First-principles data

cadmium zinc oxide (CdZn3O4) (Cm, no. 8), (010) slab, 8.3-Å-thick slab by PBEsol -> electron affinity 4.9 eV
Li2SiGeTa2O10 (C2) by PBEsol -> average bond length from Ge to its 4 closest atoms 1.750 angstrom, average bond length from Si to its 4 closest atoms 1.641 angstrom
(110)-oriented TiTaGe2Si2 surface (F222, no. 22), 4.2-Å-thick slab by PBEsol -> mean distance to the closest neighbouring atom 2.558 angstrom, film thickness t from the outermost nuclear positions 3.005 angstrom, min. internuclear distance 2.513 angstrom
molybdenum tungsten sulfide (MoWS4) (P-3m1, no. 164) by PBE+D3(BJ) -> theoretical largest gap near E_F 0.790 eV, theoretical occupied-unoccupied gap 0.790 eV [observed: MoWS4 (alloy, P63/mmc): band gap = 1.4 eV (photoluminescence at ambient conditions)]
Pd-Ni compound PdNi5 (C2/m, no. 12), (100) slab, 18.6-Å-thick slab by PBE -> DOS within ~0.2 eV of E_F 1.764 states/eV per atom, spin polarization near E_F -80.99 %, maximum site-projected spin moment 0.768 Bohr magnetons
W (Im-3m, no. 229) by PBEsol -> DOS within ~0.4 eV of E_F 0.469 states/eV per atom
scandium aluminum nitride (ScAl5N6) (R3, no. 146), Pb_{Sc}, substituted fraction x = 1/4 by LDA -> total spin moment per cell 0.924 Bohr magnetons, maximum site-projected spin moment 0.156 Bohr magnetons
HfNbCN (R3m), (11-20) surface, 4.8 Å film by PBE -> mean distance to the closest neighbouring atom 2.159 angstrom, film thickness t from the outermost nuclear positions 3.251 angstrom, min. internuclear distance 2.124 angstrom
potassium sodium chloride (K3Na2Cl5) (Immm, no. 71), (010) slab, 9.1-Å-thick slab by LDA (remark: doubtful: it includes the strain energy of another functional's geometry) -> surface formation energy 0.2 J/m2
cesium strontium bromide (CsSrBr3) (Pnma, no. 62) by HSE06@PBE -> theoretical minimum direct band gap 5.867 eV
Mg2Bi3SbO12 (Cmm2, no. 35) by SevenNet-l3i5 (machine-learned potential) -> atomic volume 13 A^3/atom
Fe-Co compound Fe7Co (Im-3m, no. 229), Zn_{Fe} (next to 8 Fe), doped with 3.57% zinc by PBEsol -> DOS within ~0.4 eV of E_F 0.771 states/eV per atom, spin polarization near E_F 10.14 %, total spin moment per cell 70.06 Bohr magnetons, maximum site-projected spin moment 2.470 Bohr magnetons